DFT results

formula  symmetry  case  theory  computed electronic band gap [eV]  experiment
tetragonal ordered HgS0.5Te0.5  #115  +1% uniaxial strain along [001]  PBEsol0  0.57  -
cubic copper niobium selenide  #215  on the lattice of Cu3NbS4  MS2  1.41  unstrained Cu3NbSe4 (P-43m): band gap = 2.17 eV (powder, diffuse reflectance edge)
orthorhombic CRe3  #63  -  r²SCAN  0.00  -
tetragonal HO2Ta  #123  on the lattice of TaO2F  GGA-PBEsol  1.42  -
trigonal C4Mo2SiTi  #156  P3m1 order with 30% unlike pairs  GGA-PBEsol  0.00  -
weberite-type O7TaY3  #20  -  HSE06@PBE  5.48  -
rhombohedral ordered In0.5GaAl0.5O3  #146  -  HSE06@PBE  4.34  -
cristobalite-type boron orthophosphate  #82  -  PBE+D3(BJ)  7.75  -
orthorhombic Pb3Si5  #25  on the lattice of Sn3Si5  RPBE  0.00  -
triclinic Al3CuO8Sc2  #1  -  GGA-PBEsol  1.90  -
orthorhombic S2SeSn3  #71  on the lattice of Pb3S2Se  r²SCAN  0.00  -
trigonal CaH2O2  #164  +4.5% biaxial strain in the (0001) plane, other dimensions held  GW (G₀W₀@PBE)  6.42  -